Calculated properties

Formula	Symmetry	Case	Method	Remark	Highest phonon wavenumber at q = 0 (without LO–TO splitting) [cm^-1]	observed
dry ice (CO2)	-	2 GPa	SevenNet-l3i5+D3(BJ) (machine-learned potential)	without LO-TO splitting	2370	CO2 (alpha-CO2 (cubic), Pa-3): highest zone-centre phonon = 2344 cm⁻¹ (film, 65 K, infrared transmission spectroscopy)
Fe7Pd	I4/mmm, No. 139	-	EAM (force field)	without LO-TO splitting	303	-
Pb3Sn2HgS6	C2/m, No. 12	-	DFT (PBEsol)	without LO-TO splitting	235	-
Ba4Au2BiP	Pmmm, No. 47	-	DFT (PBEsol)	without LO-TO splitting	152	-